When CaCuSe2 (P4/mmm, no. 123) is calculated with WC (remark: doubtful), the density of states within about 0.2 eV of the Fermi level is 0.368 states/eV per atom and the mean Fermi velocity is 5.856 10⁵ m/s.
We ran PBEsol on ordered Sn0.75Ge0.25Te (R3m, no. 160) (-2.4% uniaxial strain along [11-20]) and found that its energy relative to the unstrained cell is 2.869 meV/atom and its uniaxial stress, positive in tension is -1.231 GPa.
We ran PW91 on α-CTa2 (P-3m1, no. 164) and found that its density of states within about 0.2 eV of the Fermi level is 0.232 states/eV per atom and its mean Fermi velocity is 4.508 10⁵ m/s.
When MgGeN2 (R3m, no. 160) (+1.5% biaxial strain in the (0001) plane) is calculated with vdW-DF-cx (remark: without LO-TO splitting), the highest zone-center phonon frequency is 771 cm-1.
When Cd5ZnS5Se (P2, no. 3) (-3% uniaxial strain along [001]) is calculated with PBEsol, the mean electron effective mass is 0.11 m_e.
We ran TPSS on B2 ScRu (Pm-3m, no. 221) (at 4 GPa) and found that its volume is 16 Å³/atom. When ScRu (Pm-3m) at ambient pressure is measured, the volume is 16.43 Å³/atom (diffraction).
When MnAgAl4 (I4/mmm, no. 139) is calculated with optB88-vdW, the net magnetic moment is 0.2 μB/atom.
We ran r²SCAN on elpasolite Cs2LiLuCl6 (remark: without LO-TO splitting) and found that its highest zone-center phonon frequency is 287 cm-1.
When Mo2Ru3Co (Cm, no. 8) is calculated with SevenNet-l3i5 (machine-learned potential), the formation energy is 0.0 eV/atom.
When Ta3CN2 (Amm2) is calculated with MS2 (remark: doubtful: the average over energy may be far from the value at the Fermi level itself, and can even change the other way), the density of states within about 0.2 eV of the Fermi level is 0.218 states/eV per atom.
We ran LDA (VWN) on W3Ti (R-3m) and found that its density of states within about 0.2 eV of the Fermi level is 0.839 states/eV per atom and its mean Fermi velocity is 5.008 10⁵ m/s.
When rock-salt ZrN (Fm-3m) (+1.5% biaxial strain in the (001) plane) is calculated with PBEsol, the computed band gap is 0.0 eV. In the lab, unstrained ZrN (NaCl type, Fm-3m) shows a band gap of 0 eV (a metal, no gap).
When TaNbV2O10 (Pm, no. 6) is calculated with PBE, the volume is 13 Å³/atom.
We ran LAK on CoFe3 (P4/mmm) and found that its net magnetic moment is 2.5 μB/atom. Experimentally, Fe0.75Co0.25 (alloy, Im-3m) has a saturation moment per atom of 2.45 μB (magnetization).
We ran PBE+D3(BJ) on VSe2 (P-3m1, no. 164) and found that its net magnetic moment is 0.0 μB/atom.
We ran GW (G0W0 from PBE) on InAlAsP (Pmm2, no. 25) and found that its computed band gap is 1.6 eV.
We ran GW (G0W0 from LDA) on PbS (Fm-3m) (on the lattice of PbSe) and found that its computed smallest direct gap is 1.164 eV. Experimentally, unstrained PbS (rocksalt, Fm-3m) has a smallest direct gap of 0.41 eV (300 K, direct).
When Ga4PAs2Sb (Amm2, no. 38) (-2% uniaxial strain along [010]) is calculated with PBE, the volume is 24 Å³/atom.
When skutterudite BaFe4Sb12 is calculated with PBE, the net magnetic moment is 0.1 μB/atom.
When PbCrO3 (Pm-3m, no. 221) is calculated with PBE (remark: not the ground state), the net magnetic moment is 0.4 μB/atom.
We ran PBE on NaYBi (I4/mmm, no. 139) (-4.5% biaxial strain in the (001) plane, other dimensions held) and found that its mean distance to the nearest neighbour is 3.091 Å, its shortest distance from Bi to its first shell of neighbours is 3.122 Å and its longest distance from Bi to its first shell of neighbours is 3.260 Å.
We ran LDA on La2GeI2 (R-3m, no. 166) and found that its bulk modulus is 26 GPa.
We ran rSCAN on La3Ni2B2N3 (I4/mmm, no. 139) (+2.4% biaxial strain in the (001) plane, other dimensions held) and found that its density of states within about 0.2 eV of the Fermi level is 0.342 states/eV per atom.
We ran MS2 on Pb4S2SeTe (Pm, no. 6) (remark: doubtful) and found that its hole mass (harmonic mean over directions) is 0.281 m_e.